DFT results

compound & symmetry & case & method & remark & result & observed \\
\hline
fluorite-type LuH2 & Fm-3m & neutral H interstitial, 24-atom cell, H-rich & PET-OMAD-S (machine-learned potential) & - & formation energy 0.22 eV & - \\
Li$_{2}$BrI & P3m1, trigonal & neutral Li vacancy (next to 3 Br and 1 I), 36-atom host supercell & DFT-PBEsol & - & calculated widest gap near the Fermi level 4.236 eV; calculated gap between filled and empty levels 0.000 eV & - \\
Zn6STe5 & P1 & - & DFT-PBEsol & - & volume 26.3 Å³ per atom & - \\
InGaTe2 & Pm & sheet, 2 layers & PBE+D3(BJ) & - & hole mass (harmonic mean over directions) 1.077 m_e & - \\
CdMgS$_{2}$ & P3m1, trigonal & (11$\bar{2}$0) slab, d$_{slab}$ = 6.0 Å & r2SCAN+D4 & - & calculated smallest direct gap 3.058 eV & - \\
GeSb2Te4 & R3m & sheet, 1 layer & rev-vdW-DF2 & doubtful & ionization energy 4.74 eV & - \\
Na$_{2}$RbBO$_{3}$ & Pmmn, orthorhombic & - & DFT-r2SCAN & - & lattice constant a 5.670 Å; lattice constant b 6.074 Å; lattice constant c 5.521 Å & a = 5.68, b = 6.133, c = 5.549 Å (diffraction, on the paper's own axes) \\
layered hexagonal AlN & P63/mmc & (10-10) surface, 14.3 Å film & PBE+D3(BJ) & - & ionization energy 4.61 eV & AlN (P63mc): ionisation energy 9.5 eV (air-exposed epitaxial film, unchanged after sputter and anneal, synchrotron ARUPS) \\
Mo$_{2}$Nb & Fmmm, orthorhombic & (100) slab, d$_{slab}$ = 4.8 Å & DFT (LDA) & - & density of states within about 0.2 eV of the Fermi level 1.457 states/eV per atom & - \\
Hg$_{2}$SSe & Pmc2$_{1}$, orthorhombic & (110) slab, d$_{slab}$ = 7.4 Å & DFT-PBEsol & - & mean distance to the nearest neighbour 2.506 Å; distance between the film's outermost nuclei 5.546 Å; shortest distance between two atoms 2.423 Å & - \\
Zn3SSeTe & P3m1 & neutral Zn vacancy (next to 1 S and 3 Se), 36-atom cell & DFT-PBE & - & largest spin moment on one atom 0.000 μB & - \\
Ti$_{3}$NbSi$_{3}$Ge & Pm, monoclinic & neutral H interstitial, 32-atom host supercell & DFT-PBEsol & - & density of states within about 0.4 eV of the Fermi level 0.551 states/eV per atom & - \\
MgAg & R-3m & (11-20) surface, 7.5 Å film & DFT (LDA) & - & work function 3.96 eV & - \\
karrooite (Ti$_{2}$MgO$_{5}$) & Cmcm, orthorhombic & (001) slab, d$_{slab}$ = 5.0 Å & DFT-r2SCAN & - & calculated band gap 3.18 eV & bulk Ti2MgO5 (pseudobrookite, Cmcm): band gap 3.4 eV \\
Na3OBr & Pm-3m & S substituting for Br, 25% S & PBE0 & - & calculated widest gap near the Fermi level 2.818 eV; calculated gap between filled and empty levels 0.000 eV; net spin moment of the cell 1 μB; largest spin moment on one atom 0.238 μB & - \\
RuW & R$\bar{3}$m, rhombohedral & - & r2SCAN+SOC & doubtful: it includes the strain energy of another functional's geometry & formation energy 0.19 eV per atom & - \\
In$_{12}$P$_{6}$BiSb$_{4}$As & Cm, monoclinic & - & MACE-MPA-0 (machine-learned potential) & - & bulk modulus 48 GPa & - \\
B20 CoSi & - & Zn substitutional on Si, sublattice concentration 1/16 & DFT-PBEsol & - & lattice constant a 4.399 Å; mean distance from the doped site to its 13 nearest neighbours 2.553 Å; change in volume per atom 0.827 % & - \\
AlCuTi & P3m1, trigonal & - & DFT-PBE & doubtful & shear modulus (Hill average) 39.07 GPa; Young's modulus (Hill average) 104.4 GPa; elastic constant C11 153.4 GPa; elastic constant C12 88.31 GPa; elastic constant C13 62.74 GPa; elastic constant C33 228.6 GPa & - \\
GaInO$_{3}$ & R$\bar{3}$, rhombohedral & (0001) slab, d$_{slab}$ = 18.8 Å & DFT-PBEsol & - & ionization energy 6.23 eV & - \\
Zn$_{2}$Ca$_{3}$BaN$_{4}$ & Amm2, orthorhombic & - & DFT-PBE & doubtful & electron effective mass 0.37 electron masses & - \\
MoWN & I$\bar{4}$m2, tetragonal & (100) slab, d$_{slab}$ = 6.3 Å & SevenNet-l3i5 (machine-learned potential) & - & surface energy 1.92 J/m² & - \\
Nb$_{2}$TaC$_{3}$ & P$\bar{3}$m1, trigonal & (10$\bar{1}$0) slab, d$_{slab}$ = 8.2 Å & DFT-PBE & - & work function 4.13 eV & - \\
AlInCs$_{2}$Br$_{4}$Cl$_{2}$ & I4/mmm, tetragonal & - & DFT-PBE & - & hole mass (harmonic mean over directions) 0.879 m_e; highest zone-centre vibration of the computed cell 346.6 cm⁻¹ & - \\